HSE06+D3(BJ) run on LiI (P63/mmc) finished: volume = 24.2 Å³/atom; vs observed: LiI (Fm-3m): volume = 27.00 Å³/atom (diffraction)
r2SCAN+SOC run on Ir7Sn (Fm-3m), in the Pt7Sn lattice finished: computed band gap = 0.00 eV
rVV10 run on Y2OS2 (P4/nmm), on the lattice of Bi2OS2 (remark: doubtful: the gap is so narrow that the bands may be inverted) finished: hole mass (harmonic mean over directions) = 1.129 m_e
GW (G0W0@HSE06) run on sulvanite-type Cu3TaS4 (P-43m) (remark: doubtful: the step to a band edge, which was taken from another method's bands, may not hold here) finished: computed band gap = 3.13 eV; vs observed: band gap = 2.83 eV (powder, optical spectroscopy)
r²SCAN run on HfZrPdS6 (P1), (010) plane strained biaxially by -1% (remark: doubtful) finished: hole mass (harmonic mean over directions) = 1.115 m_e
HSE run on Ti3AlN2 (P63/mmc) finished: volume = 11.7 Å³/atom
r²SCAN run on V3NbFe2 (P4/mmm) (remark: doubtful) finished: density of states within about 0.2 eV of the Fermi level = 0.767 states/eV per atom, spin polarisation near the Fermi level = 22.27 %, largest spin moment on one atom = 2.549 μB
r²SCAN run on rhombohedral BaTiO3 finished: formation energy = -3.46 eV/atom; vs observed: BaTiO3 (P4mm): formation enthalpy = -1659.8 kJ/mol (298 K)
HSE03 run on SrLiSn (P-6m2) finished: volume = 28.6 Å³/atom
LDA run on Co5Pb (Cmmm) finished: net magnetic moment = 0.99 μB/atom
DSH run on Ca5P8 (C2/m) finished: computed band gap = 1.97 eV
r²SCAN run on CoCu15 (P-6m2) finished: density = 9.160 g/cm³, mean distance to the nearest neighbour = 2.526 Å, lattice constant a = 5.057 Å, lattice constant c = 8.285 Å, mean distance from the Co site to its 12 nearest neighbours = 2.533 Å
MACE-MPA-0 (machine-learned potential) run on ZnCuHf2O6 (R3) (remark: without LO-TO splitting) finished: highest zone-center phonon frequency = 610 cm-1
LDA run on CoFePtNi (P4mm) finished: net magnetic moment = 1.39 μB/atom; vs observed: Fe0.25Co0.25Ni0.25Pt0.25 (alloy, Fm-3m): saturation moment per atom = 1.456 μB (50 K, isothermal magnetization curve)
TPSS run on scotlandite (PbSO3) finished: computed band gap = 3.44 eV
r²SCAN run on B13O2 (R-3m) (remark: doubtful: the average over energy may be far from the value at the Fermi level itself, and can even change the other way) finished: density of states within about 0.4 eV of the Fermi level = 0.173 states/eV per atom
HSE run on Ag2ZnBr2I2 (P1) finished: volume = 34.4 Å³/atom
HSE run on Hf5ZrZn2O2 (Amm2), at p = 4 GPa finished: volume = 16.0 Å³/atom
rev-vdW-DF2 run on Mn6NiBi2 (P-62m), (10-10) in-plane biaxial strain of -3%, no out-of-plane cell relaxation finished: net magnetic moment = 0.03 μB/atom
PET-OMat-S (machine-learned potential) run on Ru2Co3Ga (Cmmm) finished: shear modulus (Hill average) = 64.91 GPa, Young's modulus (Hill average) = 176.4 GPa, Poisson's ratio (Hill average) = 0.359, longitudinal speed of sound in a polycrystal = 5.389 km/s, transverse speed of sound in a polycrystal = 2.530 km/s, elastic Debye temperature = 367.8 K
GW (G0W0@r2SCAN) run on Y3NbO7 (Cmcm) finished: computed smallest direct gap = 4.908 eV
PET-OMat-S (machine-learned potential) run on Sc4Pd2AgIn (R-3m) (remark: without LO-TO splitting) finished: highest zone-center phonon frequency = 210 cm-1
GGA-PBEsol run on Gd3TiO (P-4m2) (remark: doubtful) finished: density of states within about 0.4 eV of the Fermi level = 1.144 states/eV per atom, largest spin moment on one atom = 6.851 μB
r²SCAN run on SrTiPb2O6 (F-43m) finished: formation energy = -2.22 eV/atom